Calculated properties

With CHGNet 0.3.0 (machine-learned potential), we obtain for trigonal Te (space group P3121) (+2% biaxial strain in the (0001) plane, other dimensions held) (remark: doubtful: it relaxed to a cell whose proportions differ from the given one's by over 8%) an E_strain of 2.300 meV per atom and a half-trace of the in-plane stress tensor (compression negative) of 0.313 GPa.
Experiment gives unstrained ZnO (P63mc) a band gap of 3.2 eV (300 K). With PBEsol, we obtain for rock-salt zinc monoxide (-3% equibiaxial strain in (110), other strain components zero) a theoretical band gap of 1.13 eV.
Calculations on ordered InGa0.5Al0.5O3 (space group P-6m2, #187) with MACE-MPA-0 (machine-learned potential) yield a ΔEf of -2.15 eV per atom.
When W0.75Mo0.25S2 (alloy, P63/mmc) is measured, the band gap is 2.27 eV (1 layer, 300 K, scanning tunnelling spectroscopy). With PBEsol, we obtain for ordered W0.75Mo0.25S2 (space group P-6m2, #187) (pressure: 3 GPa) a theoretical smallest direct gap of 1.566 eV.
Calculations on BaFe2TiO6 (space group R3, #146) with rigid-ion Morse (force field) (remark: without LO-TO splitting) yield a highest phonon wavenumber at q = 0 (without LO–TO splitting) of 830 cm-1.
With PBE, we obtain for Ti6GaPb (space group P-6m2, #187) an a of 5.855 Å, a cell length c of 4.741 Å, a density of 6.655 g/cm3, an average nearest-neighbor distance of 2.890 Å, a d_min(Pb–first shell) of 2.928 Å and a d_max from Pb to its first coordination shell of 2.932 Å.
With PBE, we obtain for PbHf3O4H6 (space group Fm-3m, #225) (pressure: 12 GPa) a theoretical smallest direct gap of 1.751 eV.
Calculations on AlBAs2 (space group R3m) (+1.5% uniaxial strain along [0001]) with LDA (remark: without LO-TO splitting) yield a highest phonon wavenumber at q = 0 (without LO–TO splitting) of 624 cm-1.
Calculations on FeCuO4 (space group Amm2, #38) with rev-vdW-DF2 yield a D(E) averaged from about 0.2 eV below to about 0.2 eV above EF of 0.746 states/eV per atom, a spin polarization P close to the Fermi level of -20.60 % and a maximum local spin moment of 1.472 μ_B.
Calculations on ZrTi2NbSi8 (space group Pm, #6) (-1% [100] uniaxial strain) with r2SCAN yield a theoretical band gap of 0.00 eV.
With PBE+rVV10L, we obtain for CsCl-type nickel monoaluminide (remark: doubtful: differences from other cells or methods may come from unequal k-meshes, smearings or other settings; without LO-TO splitting) a highest phonon wavenumber at q = 0 (without LO–TO splitting) of 295 cm-1.
Calculations on a two-dimensional structure of InScSTe2 with PBEsol (remark: doubtful) yield an EA of 4.68 eV.
With r2SCAN, we obtain for ordered Sc0.75Al0.25N (space group Pmmm, #47) a bulk modulus B0 of 222 GPa.
Calculations on YSc6InN8 (space group C2/m, #12) ((001) in-plane biaxial strain of -1.5%) with PBEsol yield a d_max from Y to its first coordination shell of 2.329 Å and a (001) out-of-plane strain of 0.893 %.
With LDA, we obtain for h-boron nitride (space group P63/mmc, #194) (-1.6% [1-100] uniaxial strain) an E_strain of 6.114 meV per atom and an applied uniaxial stress (σ > 0 for tension) of -13.99 GPa.
Calculations on ordered Sn0.25Si0.75O2 (space group C2/m, #12) (-2% [010] uniaxial strain) with HSE06@PBE yield a theoretical smallest direct gap of 5.599 eV.
Calculations on Ba2PTaO6 (space group P4/mmm, #123) with LDA yield a ΔEf of -2.98 eV per atom.
Calculations on In2CS (space group R3m, #160) with PET-MAD-S 1.6 (machine-learned potential) yield a ΔEf of 0.09 eV per atom.
With PBE+D3(BJ), we obtain for TaTiS2Se2 (space group C2/m, #12) ((100) in-plane biaxial strain of -1.5%) an average volume per atom of 19.2 Å^3/atom.
With PET-OMAD-S (machine-learned potential), we obtain for ordered Ga0.5Al0.5As0.5Sb0.5 (space group P3m1, #156) (shear strain of +1.8% between the [1-100] and [0001] directions) an E_strain of 0.689 meV per atom and a shear stress σs of 0.469 GPa.
Calculations on PbV3Ge4 (space group Amm2) with PBE yield a D(E) averaged from about 0.2 eV below to about 0.2 eV above EF of 0.791 states/eV per atom, a spin polarization P close to the Fermi level of 16.18 % and a maximum local spin moment of 1.296 μ_B.
With PBE, we obtain for CuBiSCl2 (space group Cmcm, #63) (-1% [010] uniaxial strain) a d_max from Bi to its first coordination shell of 3.219 Å and a mean transverse normal strain of 0.247 %.
Calculations on cesium strontium bromide (CsSrBr3) (space group P1, #1) (pressure: 2 GPa) with LDA yield a theoretical band gap of 4.29 eV.
Calculations on MgHgSe2 (space group P-4m2) (on the lattice of CdHgSe2) with PBE yield a GH of 15.41 GPa, a modulus of elasticity (Hill average) of 40.18 GPa, a C11 of 60.28 GPa, a C12 of 15.79 GPa and a C13 of 27.32 GPa.
Calculations on Y6Co5In2Ga15 (space group C2/m, #12) with PBE yield an average volume per atom of 17.9 Å^3/atom.
With PBEsol, we obtain for HfTiTaN3 (space group P3m1, #156) a D(E) averaged from about 0.2 eV below to about 0.2 eV above EF of 0.390 states/eV per atom.
With PBE, we obtain for Al3Ga2P4As (space group R3m) an electron effective mass m* of 0.36 m0.
With LDA, we obtain for ordered CuIn0.5Al0.5O2 (space group P2/m, #10) an electron effective mass m* of 0.57 m0.
Calculations on K3VBi2O9 (space group P4/mmm, #123) with PBEsol yield a density of 5.917 g/cm3, an average nearest-neighbor distance of 2.153 Å, an a of 4.097 Å, a cell length c of 12.21 Å and an avg. NN distance at the V site (6 neighbors) of 1.960 Å.
With r2SCAN, we obtain for InGa2N3 (space group I-4m2) an average volume per atom of 12.7 Å^3/atom.
With HSE06, we obtain for a two-dimensional structure of nickelous oxide (NiO) a maximum local spin moment of 0.001 μ_B.
Calculations on Na5MnSO2 (space group P4/mmm, #123) with PBEsol yield a maximum local spin moment of 4.066 μ_B.